{"formula": "AlIn3N2Sb2", "sg": "Pmm2", "xc": "PET-OMAD-S (machine-learned potential)", "bulk modulus B_0 [GPa]": 65}
{"formula": "NbInLu4O10", "sg": "Cc", "xc": "DFT-PBEsol", "remark": "doubtful: it includes the strain energy of another functional's geometry", "ΔE_f [eV per atom]": -3.08}
{"formula": "IrCu2Ti", "sg": "F-43m", "xc": "DFT-PBE", "electronic density of states near the Fermi level (within about 0.2 eV) [states/eV per atom]": 0.667, "Fermi velocity averaged over the Fermi surface [10⁵ m/s]": 3.793}
{"formula": "GaInSe2", "sg": "R3m", "xc": "DFT (LDA)", "ΔE_f [eV per atom]": -0.51}
{"formula": "AlNi2", "sg": "P-3m1", "xc": "vdW-DF", "electronic density of states near the Fermi level (within about 0.2 eV) [states/eV per atom]": 0.562}
{"formula": "Mo3ReS8", "sg": "P-6m2", "xc": "PBE+D3(BJ)", "lattice parameter a [Å]": 3.144, "c lattice constant [Å]": 23.97, "density ρ [g/cm^3]": 5.911, "mean nearest-neighbour (NN) spacing [Å]": 2.398, "shortest S nearest-neighbour distance [Å]": 2.396, "longest S bond length in the first coordination shell [Å]": 2.400}
{"formula": "Cd2SnSe2Te", "sg": "P-3m1", "case": "in the SnGe2Se2Te lattice", "xc": "RPBE", "electronic density of states near the Fermi level (within about 0.2 eV) [states/eV per atom]": 0.125}
{"formula": "SnMnN2", "sg": "C2/m", "xc": "MACE-MPA-0 (machine-learned potential)", "ΔE_f [eV per atom]": 0.24}
{"formula": "bunsenite (nickelous oxide)", "case": "at a pressure of 5 GPa", "xc": "DFT-PBE", "remark": "doubtful", "electronic density of states near the Fermi level (within about 0.2 eV) [states/eV per atom]": 0.925, "Fermi velocity averaged over the Fermi surface [10⁵ m/s]": 4.158}
{"formula": "Y2Cl3 (diyttrium trichloride)", "sg": "C2/m", "xc": "AM05", "remark": "doubtful", "effective mass of electrons [m_e]": 1.47}
{"formula": "SnGe2O3", "sg": "I4/mmm", "xc": "SevenNet-0 (machine-learned potential)", "min. optical phonon freq. at Γ (imag. as negative) [1/cm]": -294.6}
{"formula": "Al6PN5", "sg": "P31m", "xc": "DFT-PBEsol", "remark": "without LO-TO splitting", "highest-frequency Γ mode without LO–TO splitting [1/cm]": 715}
{"formula": "Mo (molybdenum)", "case": "at a pressure of 6 GPa", "xc": "DFT (r2SCAN)", "mean atomic volume [Å³ per atom]": 15.3, "expt.": "Mo (Im-3m) at ambient pressure: volume 15.57 Å³/atom (diffraction)"}
{"formula": "C11b niobium disilicide", "xc": "DFT (r2SCAN)", "mean atomic volume [Å³ per atom]": 14.7, "expt.": "NbSi2 (P6222): volume 14.60 Å³/atom (diffraction)"}
{"formula": "InScN2", "sg": "R-3m", "case": "+1% isotropic strain within the (0001) plane", "xc": "MACE-MPA-0 (machine-learned potential)", "mean atomic volume [Å³ per atom]": 12.3}
{"formula": "Pb3SSe2", "sg": "C2/m", "xc": "DFT (LDA)", "ΔE_f [eV per atom]": -0.55}